Computed values

1. F1 Li2 O2 Rh1 (space group P$\bar{3}$m1, No. 164), point defect V$_{Li}^{×}$, 54-atom simulation cell: r2SCAN mean outward shift of the defect site's first shell of neighbours 0.111 Å, largest shift of a host atom 0.155 Å
2. Cu2 Mg1 Se4 Si1 (space group Pmn2$_1$, No. 31), point defect Bi$_{Si}$, 1/4 substitution: PET-OMat-S (machine-learned potential) substitution energy 1.2 eV
3. K2 O2 Pd1 (space group Cmc2$_1$, No. 36), point defect Na$_{K}$ (18-fold site), 1/12 substitution: HSE12 calculated widest gap near the Fermi level 3.838 eV, calculated gap between filled and empty levels 3.838 eV
4. Mg4 Pt1 Si2(11$\bar{2}$0) slab (space group R$\bar{3}$m, No. 166), 6.6-Å-thick slab: MVS work function 4.0 eV
5. Ba1 La1 Te2 (space group P4/mmm, No. 123), point defect V$_{La}^{×}$, 32-atom simulation cell: r2SCAN mean outward shift of the defect site's first shell of neighbours 0.147 Å, largest shift of a host atom 0.204 Å
6. Al2 Se1 Te3 Zn1 (space group P1, No. 1), point defect V$_{Zn}^{×}$, 35-atom simulation cell: r2SCAN+D3(BJ) (remark: doubtful: the run may have ended in a false, metastable or unconverged electronic or spin state) calculated widest gap near the Fermi level 1.720 eV, calculated gap between filled and empty levels 0.025 eV
7. Ba1 Ni2 O8 V2 (space group R$\bar{3}$, No. 148): PBEsol largest spin moment on one atom 1.363 μB; vs experiment: ordered moment = 1.55 μB (for Ni, 8 K, neutron powder diffraction)
8. N8 Sc7 Y1 (space group Fm$\bar{3}$m, No. 225), point defect Y$_{Sc}^{×}$ (site 2 of 2), 32-site supercell, all Δμ = 0 relative to the elemental phases: r2SCAN defect formation energy 1.3 eV
9. Li2Sb (space group P-62c): r2SCAN calculated gap between filled and empty levels 0.000 eV
10. Ag3 Bi1 Cd2 O6 (space group C2/m, No. 12): MACE-MPA-0 (machine-learned potential) volume 17 Å³/atom
11. Heusler ThAu$_2$In(110) slab, 10.0-Å-thick slab: r2SCAN surface energy 1.1 J/m2
12. Ag1 Cu1 Sn1 (space group F$\bar{4}$3m, No. 216), point defect Pb$_{Ag}$, 1/8 substitution: r2SCAN+rVV10 substitution energy 0.1 eV
13. Ag1 La1 O2 (space group R$\bar{3}$m, No. 166): HSE06 elastic constant C44 10.16 GPa, Poisson's ratio (Hill average) 0.376
14. Na2SrSnCl6 (space group R3), Ca substituting for Na (site 1 of 2), 1 in 8: SevenNet-0 (machine-learned potential) substitution energy -2.1 eV
15. InGa5Al2N8 (space group P-4m2), Si substituting for N (next to 1 Al and 3 Ga), 1 in 16: HSE06 substitution energy 5.6 eV
16. Mo4 N8 Ru1 Ti3 (space group Cm, No. 8), point defect V$_{N}^{×}$ (site 3 of 8), 32-site supercell, all Δμ = 0 relative to the elemental phases: PET-OMat-S (machine-learned potential) defect formation energy 1.9 eV
17. Hf5C4N (space group I4/m): PBEsol density of states within about 0.2 eV of the Fermi level 0.157 states/eV per atom
18. Ba1 O3 Zr1 (space group I4/mcm, No. 140), point defect Si$_{O}$ (4-fold site), 1/24 substitution: mTASK calculated gap between filled and empty levels 1.630 eV
19. C1 Mo1 W1 (space group P$\bar{3}$m1, No. 164): r2SCAN density of states within about 0.4 eV of the Fermi level 0.472 states/eV per atom
20. Cu1 O2 Rb1(100) slab (space group Cmcm, No. 63), 9.7-Å-thick slab: HSE06 surface energy 0.2 J/m2
21. Ti2TaB6 (space group P-31m): optB88-vdW density of states within about 0.4 eV of the Fermi level 0.228 states/eV per atom
22. C2 Y3(11$\bar{2}$0) slab (space group P$\bar{3}$m1, No. 164), 5.4-Å-thick slab: HSE06 calculated band gap 0.0 eV
23. In3 Mg4(0001) slab (space group P6$_3$/m, No. 176), 13.2-Å-thick slab: HISS work function 3.7 eV
24. IrCo (space group I41/amd), neutral Ir-on-Co antisite, 36-atom cell: PBEsol density of states within about 0.4 eV of the Fermi level 1.245 states/eV per atom, spin polarisation near the Fermi level -12.92 %, net spin moment of the cell 13.8 μB, largest spin moment on one atom 1.069 μB
25. CsGdZnTe3 (space group Cmcm): EV93 largest spin moment on one atom 6.744 μB
26. Ba4Zn3Ge (space group Pmm2), Sn substituting for Ge, 1 in 4: PBEsol density of states within about 0.4 eV of the Fermi level 0.875 states/eV per atom
27. As2 La1 Mg2(11$\bar{2}$0) slab (space group P$\bar{3}$m1, No. 164), 10.9-Å-thick slab: LDA density of states within about 0.2 eV of the Fermi level 0.448 states/eV per atom
28. TiVGe (space group P4/nmm), (101) surface, 9.5 Å film: PBEsol surface energy 2.9 J/m2
29. Bi2 Pd3 S2 (space group I2$_1$3, No. 199), point defect Pd$_{i}^{×}$, 28-atom simulation cell: HSEsol density of states within about 0.4 eV of the Fermi level 0.215 states/eV per atom
30. F6 Os1 Rb2 (space group P$\bar{3}$m1, No. 164), point defect V$_{Rb}^{×}$, 27-site supercell, all Δμ = 0 relative to the elemental phases: MS-B86bl (remark: doubtful: it includes the strain energy of another functional's geometry) defect formation energy 2.7 eV
31. Pb3Sn2S3Te2 (space group Cm), P substituting for S (next to 5 Pb and 1 Sn), 1 in 9: r2SCAN+rVV10 (remark: doubtful) substitution energy 1.5 eV
32. Si5 Ta2 Zr4 (space group C2/m, No. 12): HSE03+SOC calculated band gap 0.0 eV